DFT results

hybrid DFT (HSE06) gives an atomically thin sheet of TlGa3Ge4Te4 (Cm, #8) (number of layers: 2) (remark: doubtful: the step to a band edge, which was taken from another method's bands, may not hold here) a calculated band gap of 0.52 eV.
RPBE gives Pb6S5Se (C2/m) a calculated minimum vertical band gap of 0.571 eV.
In the lab, TiO2 (anatase, I41/amd) shows a mean surface energy of 0.74 J/m² (anhydrous surface). r2SCAN+rVV10 predicts that the (110) facet of anatase titanium(IV) oxide (t_film = 9.3 Å) has a γ_surf of 1.60 J m⁻².
In the lab, SrHfO3 (Pnma) shows a band gap of 6.1 eV (film, spectroscopic ellipsometry). hybrid DFT (HSE06) gives orthorhombic perovskite strontium hafnium oxide (Pnma, #62) a calculated largest energy gap near the Fermi level of 5.853 eV and a calculated E_gap (HOMO-LUMO) of 5.853 eV.
DFT (PBE) predicts that the (010) surface of HfSnO4 (P21/c) (9.6 Å film) has an electron affinity (EA) of 5.19 eV.
DFT (PBE) predicts that molybdenum monophosphide (P-6m2, #187) has a density of states within about 0.2 eV of the Fermi energy of 0.386 states/eV per atom and an average v_F of 6.254 10⁵ m/s.
In experiments on Au (Fm-3m), the volume is 16.96 Å³/atom (diffraction). PW91 predicts that Au (Im-3m) has an atomic volume of 18.2 Å³/atom.
MS2 gives a (001)-oriented film of molybdenum (~8 Å thick, outermost Mo replaced by Ag) an electron work function of 4.50 eV.